Calculated properties

Q: What does HSE06@PBE give for the (010) facet of GaAlN$_2$ [Cm, #8] (4.7 Å thick film)?
A: The theoretical direct gap E$_g$,dir is 2.895 eV.

Q: What does LDA give for InAl$_2$P$_3$ [P3m1, #156]?
A: The theoretical direct gap E$_g$,dir is 1.537 eV.

Q: What does RPBE+D3 give for the (10$\bar{1}$0) facet of 4H-SiC (hydrogen-terminated film, 10.7 Å thick)?
A: The theoretical direct gap E$_g$,dir is 2.591 eV.
In experiments on bulk SiC (3C, F-43m), the smallest direct gap is 5.8 eV (X5v-X1c critical point transition, assigned with band calculation, reflectivity).

Q: What does GGA-PBEsol give for LaSi$_2$TaO$_8$ [I$\bar{4}$m2, #119]?
A: The theoretical direct gap E$_g$,dir is 3.161 eV.

Q: What does HSE give for the (11$\bar{2}$0) facet of Zn$_2$SeTe [R3m, #160] (6.2 Å thick film)?
A: The theoretical direct gap E$_g$,dir is 2.721 eV.
Experiment gives bulk ZnSe0.5Te0.5 (alloy, F-43m) a band gap of 2.12 eV.

Q: What does revPBE give for the (110) facet of Ca$_3$BN$_3$ [P4/mmm, #123] (5.1 Å thick film)?
A: The theoretical direct gap E$_g$,dir is 1.304 eV.

Task: estimate the HSE06@PBE result for a 2D sheet of SnHfO$_3$ [R$\bar{3}$, #148] (layer number N = 1).
Answer: theoretical direct gap E$_g$,dir 5.077 eV

Q: What does HSE give for the (100) surface of GeSc2S4 [I-4m2] (7.8 Å film)?
A: The theoretical direct gap E$_g$,dir is 1.728 eV.

Q: What does PBE+D3(BJ) give for a sheet of Ga3Te2Se [C2/m] (1 layer)?
A: The theoretical direct gap E$_g$,dir is 1.463 eV.
Experiment gives Ga3Te2Se (alloy, C2/m) a band gap of 1.78 eV (nanostructure, room-temperature photoluminescence).

Q: What does PW91 give for the (010) facet of GeSe$_2$ [Fdd2, #43] (16.1 Å thick film)?
A: The theoretical direct gap E$_g$,dir is 1.045 eV.
Experimentally, bulk GeSe2 (P21/c) has a band gap of 2.5 eV (crystalline).

Task: estimate the r²SCAN result for the (110) facet of NbN [I4$_1$md, #109] (6.1 Å thick film).
Answer: theoretical direct gap E$_g$,dir 0.423 eV

Q: What does GLLB-SC give for the (100) surface of beta-GaAlO3 [C2/m] (5.9 Å film)?
A: The theoretical direct gap E$_g$,dir is 5.822 eV.
Experimentally, GaAlO3 (alloy, R-3c) has a band gap of 6.45 eV (film, XPS energy-loss onset).